1. Mn₃Co₂Ni (P3̄m1, No. 164): SevenNet-0 (machine-learned potential) (remark: without LO-TO splitting) top zone-centre optical mode 212 1/cm
2. wurtzite ZnS: DFT-LDA (remark: without LO-TO splitting) top zone-centre optical mode 352 1/cm; vs observed: ZnS (F-43m): highest zone-centre phonon 276.9 cm⁻¹ (inelastic neutron scattering at room temperature)
3. Tl₃BrI₂ (P4/mmm, No. 123): DFT (PBEsol) (remark: without LO-TO splitting) top zone-centre optical mode 98 1/cm
4. ordered Hf₀.₅Zr₀.₅VSi₂ (Pmm2, No. 25): MACE-MPA-0 (machine-learned potential) (remark: without LO-TO splitting) top zone-centre optical mode 375 1/cm
5. ordered Cd₀.₅Zn₀.₅Se₀.₅Te₀.₅ (P3m1, No. 156), -1.5% uniaxial strain parallel to [11̄00]: PET-MAD-S 1.6 (machine-learned potential) (remark: without LO-TO splitting) top zone-centre optical mode 202 1/cm
6. GeC, isolated sheet, -0.8% uniaxial strain along the shortest lattice vector: GFN1-xTB (tight binding) (remark: without LO-TO splitting) top zone-centre optical mode 816 1/cm
7. ordered TiGa₀.₅Al₀.₅ (P4/mmm, No. 123), +0.75% isotropic strain within the (001) plane: MACE-MPA-0 (machine-learned potential) (remark: without LO-TO splitting) top zone-centre optical mode 286 1/cm
8. ordered Hg₀.₂₅Cd₀.₇₅S₀.₅Te₀.₅ (P3m1, No. 156): Stillinger-Weber (force field) (remark: without LO-TO splitting) top zone-centre optical mode 346 1/cm
9. ordered In₀.₅Ga₀.₅Bi (P4̄m2, No. 115): DFT-LDA (remark: without LO-TO splitting) top zone-centre optical mode 179 1/cm
10. grattarolaite (Fe₃PO₇), -2.25% isotropic strain within the (0001) plane: PET-OMat-S (machine-learned potential) (remark: not the ground state; without LO-TO splitting) top zone-centre optical mode 1038 1/cm
11. SrSi₂ (P3̄m1, No. 164): WC (remark: without LO-TO splitting) top zone-centre optical mode 414 1/cm
12. MoPbS₄ (Cmmm, No. 65): PET-OMAD-S (machine-learned potential) (remark: without LO-TO splitting) top zone-centre optical mode 357 1/cm
13. MoS₂, isolated sheet, -1.5% uniaxial strain along the shortest lattice vector: r2SCAN meta-GGA (remark: without LO-TO splitting) top zone-centre optical mode 473 1/cm
14. cubic perovskite BaMoO3 (Pm-3m), +3% biaxial strain in the (110) plane, other dimensions held: MACE-MPA-0 (machine-learned potential) (remark: without LO-TO splitting) top zone-centre optical mode 391 1/cm
15. NaAuTe (P6₃/mmc, No. 194), +1% uniaxial strain parallel to [0001]: MACE-MPA-0 (machine-learned potential) (remark: without LO-TO splitting) top zone-centre optical mode 142 1/cm
16. FeIr₃ (Pm3̄m, No. 221): DFT (PBE) (remark: not the ground state; without LO-TO splitting) top zone-centre optical mode 180 1/cm
17. CdHg2Zn2S5 (Imm2): DFT (PBE) (remark: without LO-TO splitting) top zone-centre optical mode 301 1/cm
18. GaCu3 (Pm-3m): DFT (PBE) (remark: without LO-TO splitting) top zone-centre optical mode 216 1/cm
19. Ba₂SnZrO₆ (P4/mmm, No. 123): MACE-MPA-0 (machine-learned potential) (remark: without LO-TO splitting) top zone-centre optical mode 687 1/cm
20. MgAl₂O₄ (Imma, No. 74), +2.4% isotropic strain within the (010) plane: DFT (PBE) (remark: without LO-TO splitting) top zone-centre optical mode 711 1/cm; vs observed: unstrained MgAl2O4 (cubic spinel, Fd-3m): highest zone-centre phonon 782 cm⁻¹ (single crystal, Raman spectroscopy)
21. Fe2Pt2PdNi3 (Pmm2): EAM (force field) (remark: without LO-TO splitting) top zone-centre optical mode 265 1/cm
22. AgO (P4₂/mmc, No. 131), +0.8% isotropic strain within the (001) plane: DFT (PBE) (remark: without LO-TO splitting) top zone-centre optical mode 441 1/cm
23. IrTe2 (P-3m1), +1% biaxial strain in the (0001) plane: PBE+D3(BJ) (remark: without LO-TO splitting) top zone-centre optical mode 174 1/cm
24. WPtSi (Pnma, No. 62): MACE-MPA-0 (machine-learned potential) (remark: doubtful: it relaxed to a cell whose proportions differ from the given one's by over 8%; without LO-TO splitting) top zone-centre optical mode 396 1/cm